Formula	Space group	Case	experiment	Theory	Remark	Result
CsPrS2	R-3m	-	-	PBEsol	-	theoretical band gap 0.00 eV
cubic CaMgAgGa	F-43m	(110) surface, film thickness 9.8 Å	-	vdW-DF3-opt2	doubtful: it includes the strain energy of another functional's geometry	surface energy 0.82 J m-2
cubic Ba₂P	Fd-3m	-	-	HSE06	doubtful: it includes the strain energy of another functional's geometry	E_form -0.97 eV per atom
Sb2SSeTe	C2/m	sheet, 3 layers	-	rVV10	-	energy of cleavage 0.39 J m-2
Ni2CuAl5	R3m	(11-20) surface, 6.9 Å film	-	r2SCAN+rVV10	-	electron work function 4.37 eV
cubic MgO₂	Pa-3	-	MgO2 (Pa-3): optical gap = 4.41 eV (nanostructure, UV-Vis absorption)	revTPSS	-	theoretical max. energy gap near E_F 4.317 eV; theoretical gap between the highest occupied and lowest unoccupied levels 4.317 eV
orthorhombic InAl₂AsSb₂	Imm2	-	-	WC	-	lowest optical phonon frequency at Γ (imaginary shown as negative) 55.88 1/cm
orthorhombic SrZrO₃	Pmc2₁	-	-	HSE06	-	theoretical band gap 4.85 eV
InAlN2	Pna21	(010) surface, 13.3 Å film	Al0.5In0.5N (alloy, wurtzite, P63mc): optical gap = 2.56 eV (film, sputtered on sapphire, degenerate n-type 10^20-10^21 cm-3, Burstein-Moss shifted)	HSEsol	-	theoretical band gap 2.47 eV
tetragonal Au₂Cu₂SnBi	I4mm	(100) surface, film thickness 8.4 Å	-	PBEsol	-	surface energy 0.90 J m-2
orthorhombic Sc₂TiO₅	Cmcm	-	-	BLYP	doubtful: it includes the strain energy of another functional's geometry	E_form -3.53 eV per atom
tetragonal HfPd₅In₄	P4/mmm	(110) surface, film thickness 7.0 Å	-	HSE06	doubtful	DOS near E_F (about ±0.2 eV) 0.447 states/eV per atom